First-principles data

Within PBE, cubic PbMoO3 is found to have a Poisson's ratio (Voigt–Reuss–Hill average) of 0.379, an isotropic aggregate VP of 5.285 km/s, a S-wave velocity of the polycrystalline material of 2.331 km/s and a Debye characteristic temperature from elastic data of 333.5 K.

Within PBEsol, cubic SnTiO3 (Pm-3m) is found to have a Poisson's ratio (Voigt–Reuss–Hill average) of 0.292, an isotropic aggregate VP of 7.265 km/s, a S-wave velocity of the polycrystalline material of 3.939 km/s and a Debye characteristic temperature from elastic data of 573.8 K.

Within r2SCAN, cubic intermetallic YZn2 (Fd-3m, no. 227) is found to have a Poisson's ratio (Voigt–Reuss–Hill average) of 0.255, an isotropic aggregate VP of 4.571 km/s, a S-wave velocity of the polycrystalline material of 2.620 km/s and a Debye characteristic temperature from elastic data of 325.9 K.

cubic Cu2Se (copper(I) selenide) (Pn-3m, no. 224) was studied in PBE+U, where its Poisson's ratio (Voigt–Reuss–Hill average) equals 0.476, its isotropic aggregate VP equals 3.156 km/s, its S-wave velocity of the polycrystalline material equals 0.678 km/s and its Debye characteristic temperature from elastic data equals 79.75 K. As measured, Cu2Se (α, Fm-3m) has a Debye temperature of 235 K.

Within r2SCAN, rock-salt rubidium hydride is found to have a Poisson's ratio (Voigt–Reuss–Hill average) of 0.206, an isotropic aggregate VP of 2.982 km/s, a S-wave velocity of the polycrystalline material of 1.815 km/s and a Debye characteristic temperature from elastic data of 198.7 K.

cubic germanium telluride was studied in r2SCAN, where its Poisson's ratio (Voigt–Reuss–Hill average) equals 0.163, its isotropic aggregate VP equals 4.282 km/s, its S-wave velocity of the polycrystalline material equals 2.718 km/s and its Debye characteristic temperature from elastic data equals 298.6 K. Measurements on GeTe (R3m) find a longitudinal speed of sound of 2.98 km/s (polycrystal, 300 K, resonant ultrasound) and a transverse speed of sound of 1.74 km/s (polycrystal, 300 K, resonant ultrasound). Measurements on GeTe (rhombohedral, R3m) find a Poisson's ratio of 0.25 (ceramic, 300 K, derived from ultrasonic sound velocities). Measurements on GeTe (trigonal, distorted NaCl, R3m) find a Debye temperature of 205 K (calorimetric, three-dimensional Debye fit, 50 K to room temperature).

Within r2SCAN, rock-salt hafnium carbide is found to have a Poisson's ratio (Voigt–Reuss–Hill average) of 0.187, an isotropic aggregate VP of 6.397 km/s, a S-wave velocity of the polycrystalline material of 3.968 km/s and a Debye characteristic temperature from elastic data of 562.2 K. In the lab, HfC (Fm-3m) shows a Poisson's ratio of 0.17 (298 K, approximate value) and a Debye temperature of 553 K (from elastic constants, per gram-atom of alloy).

cubic yttrium silver boride YAg3B (Pm-3m, no. 221) (on the lattice of YRh3B) was studied in PBEsol, where its Poisson's ratio (Voigt–Reuss–Hill average) equals 0.384, its isotropic aggregate VP equals 5.925 km/s, its S-wave velocity of the polycrystalline material equals 2.572 km/s and its Debye characteristic temperature from elastic data equals 356.4 K.

Within PBE, cubic ordered Cs0.5Rb0.5Au (Fm-3m, no. 225) is found to have a Poisson's ratio (Voigt–Reuss–Hill average) of 0.267, an isotropic aggregate VP of 1.729 km/s, a S-wave velocity of the polycrystalline material of 0.975 km/s and a Debye characteristic temperature from elastic data of 94.65 K.

Within PBEsol, cubic tin zirconium oxide SnZrO3 (Pm-3m, no. 221) is found to have a Poisson's ratio (Voigt–Reuss–Hill average) of 0.303, an isotropic aggregate VP of 6.708 km/s, a S-wave velocity of the polycrystalline material of 3.563 km/s and a Debye characteristic temperature from elastic data of 491.1 K.

Within r2SCAN, cubic LAO is found to have a Poisson's ratio (Voigt–Reuss–Hill average) of 0.223, an isotropic aggregate VP of 7.861 km/s, a S-wave velocity of the polycrystalline material of 4.691 km/s and a Debye characteristic temperature from elastic data of 698.1 K.

S (Pm-3m) was studied in PBE+D3(BJ), where its Poisson's ratio (Voigt–Reuss–Hill average) equals 0.403, its isotropic aggregate VP equals 6.063 km/s, its S-wave velocity of the polycrystalline material equals 2.449 km/s and its Debye characteristic temperature from elastic data equals 324.6 K. Experiment gives S (Fddd) a Debye temperature of 180 K (calorimetric, from specific heat between 1/2 and 3/4 of the Debye temperature). Experiment gives S (amorphous, glassy) a Poisson's ratio of 0.379 (273 K).